Simulation summary

Crystal, Symmetry, Case, Functional, Remark, Result, measured
In2Al3AsSb4, Cm, -, PBE, -, a-axis lattice constant 7.697 angstrom; b lattice parameter 4.444 angstrom; c 18.38 angstrom, -
α-cristobalite-like CO2, P41212, -, r²SCAN, -, a-axis lattice constant 4.027 angstrom; c 5.579 angstrom; ρ 3.231 g/cm3; average nearest-neighbor distance ⟨dNN⟩ 1.373 angstrom; shortest interatomic contact 1.373 angstrom, "CO2 (dry ice, Pa-3): density 1560 kg/m³"
SnC, "P3m1, #156", -, MACE-MPA-0 (machine-learned potential), -, V/N 16.9 Å³ per atom, -
Si2P2S, Cmc21, "(010) surface, 12.5 Å film", PBE, -, CBM depth below vacuum 4.25 eV, -
ordered SrCaSn0.5Ge0.5, "Pmn2_1, #31", -, PBEsol, -, ρ 3.883 g/cm3; average nearest-neighbor distance ⟨dNN⟩ 3.166 angstrom; a-axis lattice constant 5.031 angstrom; b lattice parameter 8.177 angstrom; c 9.288 angstrom; average distance from Sn to its 9 nearest neighbors 3.370 angstrom, -
Hf4C3N, "Pm-3m, #221", -, r²SCAN, doubtful: it includes the strain energy of another functional's geometry, excess enthalpy over a mechanical mixture of Fm-3m HfC and Fm-3m HfN -66.70 meV/atom, -
ordered Hf0.75Zr0.25N, "Pm-3m, #221", -, PBE, -, electronic DOS in a window of about ±0.4 eV centered on the Fermi energy 0.276 states/eV per atom, -
ordered Al0.5In0.5P, "P-4m2, #115", -, GFN1-xTB (tight binding), -, arithmetic mean of the Voigt and Reuss shear moduli 28.43 GPa; aggregate Young's modulus Y (VRH) 75.07 GPa; excess enthalpy over a mechanical mixture of F-43m AlP and F-43m InP -193.2 meV/atom; VRH Poisson's ratio 0.320; longitudinal sound velocity vl (polycrystalline) 5.496 km s⁻¹; transverse sound velocity vt of the polycrystalline aggregate 2.826 km s⁻¹, -
Na2LiSbO4, "P-6m2, #187", "(11-20) facet, d_slab = 5.4 Å", PBEsol, -, average nearest-neighbor distance ⟨dNN⟩ 1.940 angstrom; height difference between the highest and lowest nuclei in the film 4.748 angstrom; shortest interatomic contact 1.780 angstrom, -
InAs, -, "(110)-cut slab, film thickness ~9 Å", PBE+D3(BJ), -, ionization potential 4.89 eV, -
TaW, "Cmmm, #65", "(010) facet, d_slab = 6.9 Å", PBE, -, workfunction 4.81 eV, -
HfSTe, "P3m1, #156", -, LDA, -, electronic DOS in a window of about ±0.2 eV centered on the Fermi energy 0.244 states/eV per atom; average Fermi velocity 4.006 10⁵ m/s, -
ThCoGa4, "Cmcm, #63", "(110) facet, d_slab = 8.0 Å", r²SCAN, -, electronic DOS in a window of about ±0.2 eV centered on the Fermi energy 0.573 states/eV per atom, -
tiemannite (HgSe), -, "(110) facet, d_slab = 4.3 Å", LDA, doubtful: it includes the strain energy of another functional's geometry, surface energy per unit area 0.25 J/m^2, -
NaCrSe2, "R-3m, #166", -, r²SCAN+rVV10, -, largest single-site spin moment (m_max) 2.971 μB, "ordered moment 2.3 μB (for Cr, neutron diffraction)"
PbHgTe2, P3m1, "sheet, 2 layers", r²SCAN+D3(BJ), -, calculated lowest direct bandgap 0.261 eV, -
YOI, "P4/nmm, #129", -, PBE+D3(BJ), -, a-axis lattice constant 3.914 angstrom; c 9.099 angstrom; ρ 5.522 g/cm3; average nearest-neighbor distance ⟨dNN⟩ 2.612 angstrom; average distance from Y to its 4 nearest neighbors 2.242 angstrom, a = 3.93 Å
rhombohedral Al4C3, "R-3m, #166", "germanium-on-aluminum substitution (GeAl) (site 1 of 2), substitution level 1/16", revPBE, doubtful: it includes the strain energy of another functional's geometry, substitutional energy 2.37 eV, -
D022-ordered CrNi3, -, -, r²SCAN, not the ground state, electronic DOS in a window of about ±0.2 eV centered on the Fermi energy 0.884 states/eV per atom; average Fermi velocity 2.651 10⁵ m/s; spin polarisation near the Fermi level 53.91 %; largest single-site spin moment (m_max) 1.998 μB, -
KAg2AsO4, "I-42m, #121", "(100) facet, d_slab = 5.9 Å", revPBE+D3(BJ), -, CBM depth below vacuum 4.15 eV, -
ordered Hf0.5Zr0.25Ti0.25S2, "P2/m, #10", -, PBE+D3(BJ), -, heat of formation -1.61 eV per atom, -
Cu2FeSnS4, "Fmm2, #42", "silver-on-copper substitution (AgCu), substitution level 1/8", HSEsol, -, net spin magnetisation per cell 0.000 μB; largest single-site spin moment (m_max) 3.268 μB, -
ordered In0.75Ga0.25Se0.5S0.5, "R3m, #160", "neutral sulfur-on-gallium antisite (SGa), (0001) biaxial strain ε = +2.4% (indexed on the ordered crystal's axes), 32 atoms per cell, elemental reference states", LDA, doubtful: it includes the strain energy of another functional's geometry, formation energy 1.61 eV, -
Ti4Si3Ge, Fmmm, -, PBEsol, -, electronic DOS in a window of about ±0.4 eV centered on the Fermi energy 0.614 states/eV per atom, -
ordered ZnS0.5Se0.5, "Cm, #8", "(010) facet, d_slab = 5.8 Å", MACE-MPA-0 (machine-learned potential), -, surface energy per unit area 0.33 J/m^2, -
CsCl-type FeRh, -, "(110) facet, d_slab = 10.5 Å", PBEsol, -, workfunction 4.93 eV, -
GeSb2Te4, "R3m, #160", "2D slab, 1 monolayer", SCAN, -, calculated lowest direct bandgap 0.561 eV, -
Hf2CN, "Pmmn, #59", "(010) facet, d_slab = 6.9 Å", PBE, -, workfunction 2.81 eV, -
NiCu2, C2/m, "(110) surface, 7.4 Å film", EAM (force field), -, surface energy per unit area 2.57 J/m^2, -
CaSeO4, I41/a, -, PBE, -, V/N 13.2 Å³ per atom, -
tetragonal WSi2, "I4/mmm, #139", -, PBE, -, heat of formation -0.33 eV per atom, "formation enthalpy -92 kJ/mol (MoSi2-type, C11b, 298 K)"
zinc-blende GaAs, -, "(110) facet, d_slab = 8.1 Å", Tersoff (force field), -, surface energy per unit area 0.92 J/m^2, "surface energy 0.87 J/m² ((110) face, fracture energy, fracture experiments)"